Relaxed structures from a DFT study of H on P's site in BP (F-43m); H relaxed off the site

They can include metastable forms, forms that only their symmetry keeps from distorting, and reference structures, such as a clean host or a free molecule. Many lattices were held, and may come from another functional.

A supercell with the defect (32 B, 1 H and 31 P atoms, charge +2), relaxed in r2SCAN:
64
Lattice="0 9.0641 0 -9.0641 0 0 0 0 9.0641" pbc="T T T"
B -4.52 0.004 0.003
B -9.061 4.544 0.003
H -8.344 0.72 0.719
P -3.395 1.131 1.13
P -1.146 3.406 1.103
P -7.934 5.669 1.13
P -3.397 5.667 1.126
P -5.658 7.918 1.103
P -1.126 7.938 1.131
P -5.661 3.403 1.157
B -4.522 2.257 2.257
B -6.807 4.542 2.257
B -2.281 4.543 2.279
B -4.521 6.783 2.279
B -0.007 6.791 2.256
B -2.273 9.057 2.256
B -0.212 2.466 2.466
B -6.598 8.852 2.466
P -1.147 1.103 3.406
P -5.661 1.157 3.403
P -7.907 3.403 3.403
P -3.403 3.399 3.399
P -5.665 5.661 3.399
P -1.137 5.668 3.399
P -7.961 7.918 3.406
P -3.396 7.927 3.399
B -9.061 0.004 4.544
B -6.807 2.257 4.542
B -2.281 2.279 4.543
B -4.533 4.531 4.531
B -0.021 4.541 4.541
B -6.785 6.783 4.543
B -2.266 6.798 4.535
B -4.523 9.043 4.541
P -7.934 1.131 5.669
P -3.397 1.126 5.667
P -5.665 3.399 5.661
P -1.137 3.399 5.668
P -7.938 5.667 5.667
P -3.4 5.664 5.664
P -5.665 7.927 5.668
P -1.135 7.929 5.67
B -4.521 2.279 6.783
B -0.007 2.256 6.791
B -6.785 4.543 6.783
B -2.266 4.535 6.798
B -4.529 6.798 6.798
B -0.001 6.801 6.801
B -6.808 9.057 6.791
B -2.263 9.063 6.801
P -5.658 1.103 7.917
P -1.126 1.131 7.938
P -7.961 3.406 7.917
P -3.396 3.399 7.927
P -5.665 5.668 7.927
P -1.135 5.67 7.929
P -7.933 7.938 7.938
P -3.394 7.929 7.929
B -6.598 2.466 8.852
B -4.523 4.541 9.043
B -2.273 2.256 9.057
B -6.808 6.791 9.057
B -2.263 6.801 9.063
B -0.002 9.063 9.062

A supercell with the defect (108 B, 1 H and 107 P atoms, charge +2), relaxed in r2SCAN:
216
Lattice="0 13.5962 0 -13.5962 0 0 0 0 13.5962" pbc="T T T"
B -9.051 0.005 0.006
B -13.591 4.545 0.006
B -2.266 6.8 0
B -4.531 9.065 -0.001
B -6.796 11.33 0
B -2.266 11.33 0.001
H -12.882 0.714 0.713
P -7.92 1.132 1.132
P -3.405 1.132 1.133
P -5.664 3.401 1.132
P -1.145 3.405 1.11
P -12.465 5.677 1.132
P -7.927 5.669 1.136
P -3.406 5.671 1.127
P -10.196 7.932 1.132
P -5.665 7.931 1.13
P -1.136 7.933 1.133
P -12.464 10.191 1.133
P -7.926 10.19 1.127
P -3.399 10.197 1.133
P -10.191 12.452 1.11
P -5.663 12.461 1.133
P -1.128 12.468 1.132
P -10.19 3.406 1.158
B -9.049 2.26 2.26
B -4.536 2.265 2.265
B -11.336 4.547 2.26
B -6.797 4.532 2.264
B -2.286 4.548 2.281
B -9.064 6.799 2.264
B -4.535 6.801 2.269
B -0.002 6.803 2.266
B -11.331 9.061 2.265
B -6.796 9.061 2.269
B -2.268 9.064 2.265
B -9.048 11.311 2.281
B -4.532 11.329 2.265
B -0.005 11.32 2.257
B -6.794 13.594 2.266
B -2.276 13.591 2.257
B -0.2 2.458 2.459
B -11.139 13.396 2.459
P -5.665 1.132 3.401
P -1.144 1.108 3.405
P -10.194 1.158 3.402
P -12.438 3.402 3.402
P -7.926 3.402 3.402
P -3.408 3.399 3.4
P -10.195 5.67 3.402
P -5.667 5.666 3.4
P -1.137 5.672 3.399
P -12.465 7.932 3.401
P -7.93 7.929 3.4
P -3.401 7.933 3.399
P -10.197 10.188 3.4
P -5.664 10.195 3.399
P -1.136 10.194 3.401
P -12.488 12.452 3.405
P -7.924 12.459 3.399
P -3.402 12.46 3.401
B -13.591 0.005 4.545
B -11.336 2.26 4.547
B -6.797 2.265 4.532
B -2.285 2.28 4.548
B -9.065 4.531 4.531
B -4.538 4.535 4.535
B -0.02 4.544 4.544
B -11.331 6.799 4.532
B -6.799 6.798 4.533
B -2.271 6.802 4.535
B -9.062 9.059 4.535
B -4.532 9.064 4.533
B -0.002 9.062 4.532
B -11.316 11.311 4.548
B -6.794 11.326 4.535
B -2.267 11.33 4.532
B -9.052 13.576 4.544
B -4.534 13.594 4.532
P -12.465 1.131 5.676
P -7.929 1.137 5.668
P -3.406 1.127 5.671
P -10.195 3.401 5.67
P -5.666 3.399 5.667
P -1.136 3.398 5.672
P -12.459 5.668 5.668
P -7.931 5.665 5.666
P -3.401 5.665 5.666
P -10.197 7.93 5.667
P -5.665 7.931 5.666
P -1.136 7.932 5.667
P -12.47 10.19 5.671
P -7.931 10.196 5.666
P -3.4 10.196 5.667
P -10.198 12.46 5.672
P -5.664 12.461 5.667
P -1.137 12.459 5.669
B -2.267 0 6.8
B -9.064 2.265 6.799
B -4.534 2.269 6.8
B -0.002 2.266 6.802
B -11.332 4.532 6.799
B -6.798 4.533 6.798
B -2.27 4.535 6.802
B -9.063 6.798 6.798
B -4.533 6.799 6.799
B -0.006 6.799 6.799
B -11.327 9.062 6.8
B -6.797 9.063 6.799
B -2.268 9.065 6.799
B -9.061 11.326 6.802
B -4.531 11.329 6.799
B 0 11.33 6.8
B -11.33 13.594 6.802
B -6.798 13.591 6.799
P -10.196 1.132 7.932
P -5.666 1.133 7.931
P -1.136 1.132 7.933
P -12.465 3.4 7.932
P -7.93 3.399 7.93
P -3.401 3.399 7.933
P -10.197 5.667 7.93
P -5.665 5.665 7.931
P -1.135 5.666 7.933
P -12.464 7.93 7.931
P -7.931 7.931 7.931
P -3.4 7.931 7.932
P -10.197 10.196 7.933
P -5.665 10.197 7.932
P -1.135 10.197 7.933
P -12.464 12.461 7.933
P -7.93 12.461 7.933
P -3.4 12.461 7.933
B -11.331 2.265 9.06
B -6.796 2.269 9.061
B -2.267 2.265 9.064
B -9.061 4.535 9.058
B -4.532 4.533 9.063
B -0.002 4.532 9.063
B -11.327 6.8 9.061
B -6.797 6.799 9.063
B -2.267 6.799 9.065
B -9.063 9.064 9.063
B -4.532 9.064 9.064
B -0.002 9.064 9.064
B -11.331 11.329 9.064
B -6.797 11.329 9.065
B -2.266 11.33 9.065
B -9.064 13.595 9.063
B -4.532 13.594 9.064
B -0.002 13.594 9.062
P -12.464 1.132 10.191
P -7.926 1.127 10.191
P -3.4 1.134 10.197
P -10.197 3.4 10.187
P -5.664 3.399 10.195
P -1.136 3.4 10.195
P -12.469 5.67 10.191
P -7.931 5.665 10.195
P -3.4 5.666 10.197
P -10.197 7.933 10.195
P -5.665 7.931 10.196
P -1.135 7.932 10.197
P -12.463 10.197 10.197
P -7.93 10.196 10.197
P -3.399 10.197 10.197
P -10.196 12.46 10.195
P -5.664 12.462 10.197
P -1.133 12.464 10.199
B -6.796 0 11.329
B -2.267 -0.001 11.329
B -9.048 2.282 11.311
B -4.532 2.266 11.328
B -0.005 2.256 11.321
B -11.314 4.548 11.311
B -6.794 4.536 11.325
B -2.266 4.531 11.329
B -9.06 6.803 11.325
B -4.531 6.8 11.329
B 0 6.8 11.329
B -11.331 9.064 11.328
B -6.797 9.065 11.329
B -2.267 9.065 11.33
B -9.065 11.33 11.329
B -4.531 11.33 11.33
B -0.001 11.329 11.329
B -11.34 13.591 11.321
P -10.191 1.107 12.451
P -5.664 1.132 12.461
P -1.129 1.132 12.468
P -12.489 3.405 12.451
P -7.924 3.4 12.459
P -3.402 3.4 12.461
P -10.196 5.673 12.459
P -5.664 5.667 12.461
P -1.137 5.668 12.46
P -12.464 7.933 12.461
P -7.929 7.932 12.461
P -3.4 7.933 12.462
P -10.196 10.194 12.461
P -5.664 10.196 12.462
P -1.133 10.199 12.464
P -12.465 12.468 12.468
P -7.928 12.459 12.46
P -3.397 12.463 12.464
B -11.13 2.466 13.39
B -6.793 2.267 13.593
B -2.276 2.257 13.591
B -9.049 4.547 13.576
B -4.534 4.533 13.593
B -11.329 6.803 13.593
B -6.796 6.8 13.591
B -9.063 9.063 13.593
B -0.002 9.062 13.594
B -11.34 11.321 13.591
B -4.534 13.594 13.594
B -0.007 13.589 13.591

A supercell with the defect (32 B, 1 H and 31 P atoms, charge +2), relaxed in HSE06 with r2SCAN's correction to the forces for the k-mesh:
64
Lattice="0 9.0329 0 -9.0329 0 0 0 0 9.0329" pbc="T T T"
B -9.028 0.005 0.002
B -4.502 0.004 0.001
B -9.029 4.531 0.001
H -8.309 0.724 0.727
P -3.384 1.125 1.127
P -1.149 3.396 1.096
P -7.908 5.649 1.127
P -3.386 5.647 1.123
P -5.637 7.884 1.096
P -1.123 7.91 1.128
P -5.639 3.394 1.156
B -4.504 2.251 2.248
B -6.782 4.529 2.248
B -0.007 6.769 2.246
B -2.265 9.026 2.246
B -2.272 4.528 2.269
B -4.505 6.761 2.269
B -0.217 2.463 2.461
B -6.57 8.817 2.461
P -1.149 1.094 3.399
P -5.639 1.154 3.396
P -7.879 3.394 3.396
P -3.393 3.386 3.389
P -5.647 5.64 3.389
P -1.136 5.647 3.388
P -7.939 7.884 3.399
P -3.386 7.897 3.388
B -9.029 0.004 4.528
B -6.782 2.251 4.526
B -2.272 2.272 4.525
B -4.516 4.517 4.513
B -0.019 4.527 4.524
B -6.761 6.761 4.525
B -2.257 6.776 4.518
B -4.506 9.014 4.524
P -3.386 1.121 5.649
P -5.647 3.386 5.643
P -1.136 3.386 5.65
P -7.912 5.647 5.649
P -3.39 5.643 5.646
P -5.647 7.897 5.65
P -7.908 1.125 5.652
P -1.133 7.9 5.653
B -2.252 0.001 6.777
B -0.007 2.25 6.766
B -4.505 2.271 6.758
B -6.762 4.528 6.758
B -2.257 4.521 6.773
B -9.032 6.781 6.777
B -4.512 6.776 6.773
B -6.784 9.026 6.766
P -5.637 1.095 7.887
P -1.123 1.125 7.913
P -7.938 3.396 7.887
P -3.386 3.386 7.9
P -5.647 5.647 7.9
P -1.133 5.65 7.902
P -7.908 7.91 7.913
P -3.383 7.9 7.902
B -6.573 2.461 8.816
B -2.265 2.249 9.023
B -4.506 4.527 9.012
B -6.784 6.768 9.023
B -2.253 6.78 9.03

A supercell with the defect (32 B, 1 H and 31 P atoms, charge +2), relaxed in PBEsol with r2SCAN's correction to the forces for the k-mesh:
64
Lattice="0 9.0421 0 -9.0421 0 0 0 0 9.0421" pbc="T T T"
B -9.038 0.004 0.002
B -4.506 0.004 0.001
B -9.039 4.536 0.001
H -8.308 0.734 0.74
P -3.388 1.127 1.129
P -1.144 3.396 1.1
P -7.916 5.655 1.129
P -3.39 5.652 1.124
P -5.647 7.899 1.1
P -1.122 7.92 1.131
P -5.65 3.393 1.16
B -0.006 6.775 2.25
B -2.267 9.036 2.25
B -4.508 2.254 2.251
B -6.788 4.535 2.251
B -2.273 4.532 2.271
B -4.51 6.769 2.271
B -0.196 2.448 2.445
B -6.594 8.846 2.445
P -1.144 1.097 3.398
P -5.649 1.157 3.395
P -7.885 3.393 3.395
P -3.394 3.389 3.392
P -5.653 5.648 3.392
P -1.136 5.652 3.391
P -7.945 7.898 3.398
P -3.39 7.907 3.391
B -9.039 0.004 4.532
B -6.788 2.255 4.531
B -2.273 2.273 4.529
B -4.522 4.52 4.518
B -0.018 4.529 4.526
B -6.769 6.769 4.529
B -2.26 6.782 4.522
B -4.513 9.024 4.526
P -7.916 1.127 5.656
P -3.391 1.122 5.654
P -5.653 3.389 5.651
P -1.135 3.389 5.654
P -3.393 5.649 5.651
P -7.92 5.651 5.654
P -5.654 7.907 5.654
P -1.133 7.909 5.658
B -2.256 -0.001 6.784
B -4.511 2.274 6.767
B -0.006 2.252 6.772
B -6.769 4.532 6.767
B -2.26 4.525 6.78
B -4.518 6.782 6.78
B -0.001 6.787 6.784
B -6.79 9.036 6.772
P -5.648 1.096 7.901
P -1.123 1.129 7.922
P -7.946 3.395 7.901
P -3.391 3.388 7.909
P -5.654 5.652 7.909
P -1.134 5.656 7.911
P -7.913 7.92 7.922
P -3.386 7.908 7.911
B -6.592 2.45 8.841
B -2.267 2.253 9.033
B -4.512 4.53 9.021
B -6.79 6.775 9.033
B -2.255 6.787 9.04
